Simulation summary

According to PBEsol+DMFT at 600 K, paramagnetic, Rh2RuO6 (space group P42/mnm) (double counting: following, bands: pbesol, kelvin: 600) has a DMFT spectral gap in the paramagnetic state of 0.0 eV, a DMFT long-time local moment along one axis in the paramagnetic state, maximum over sites of 1.88 μB and a maximum root-mean-square z component of the instantaneous local moment in DMFT of 2.38 μB. At the r2SCAN+U level, FeF3 (space group Cmcm) shows a mean atomic volume of 13.3 Å3/atom. Measurements on FeF3 (R-3c) find a volume of 12.98 Å³/atom (diffraction). According to r2SCAN+rVV10, HfWO5 (space group No. 14) has a formation energy per atom of -2.96 eV/atom. According to DFT (r2SCAN), scheelite-type zirconium(IV) silicate(103) surface has a specific surface energy of 1.43 J/m2. According to r2SCANh, LiGaS2 (space group Pca21) has a calculated minimum direct band gap of 4.35 eV, a calculated band gap including spin-orbit coupling of 4.33 eV, a volumetric mass density of 2.93 g/cm3 and a decomposition energy ΔEd (compound minus competing phases) of -105 meV atom⁻¹. Measurements on LiGaS2 (Pna21) find a band gap of 4.15 eV and a density of 2.94 g/cm³ (calculated X-ray density). According to DFT (r2SCAN), Ca4CoN4 (space group No. 87) has a volumetric mass density of 3.44 g/cm3, a decomposition energy ΔEd (compound minus competing phases) of 186 meV atom⁻¹ and a cohesive energy Ec of 4.25 eV/atom. At the r2SCAN+U level, BeAlVSiO4(PO4) (space group No. 143) shows a largest site-resolved magnetic moment of 2.29 μB, a μ0M of 0.00 T and an energetic preference for ferromagnetism over the lowest-lying alternative ordering of -1.1 meV per magnetic atom. At the DFT (PBEsol) level, Ti4B2N (space group No. 12) shows a magnetic moment of 0.00 μB per atom. At the DFT (r2SCAN) level, TaSiN3 (space group No. 14) shows a magnetic moment of 0.00 μB per atom. According to r2SCAN+U+rVV10, Cu4GeO6 (space group C222) has a magnetic moment of 0.00 μB per atom. At the r2SCAN+DMFT on the frontier bands at 600 K level, Ba3VO5 (space group No. 140) shows an instantaneous local magnetic moment along one axis from DMFT on the frontier bands of 1 μB. At the DFT (r2SCAN) level, ZnGa2S4 (space group Imma) shows a formation energy per atom of -0.61 eV/atom.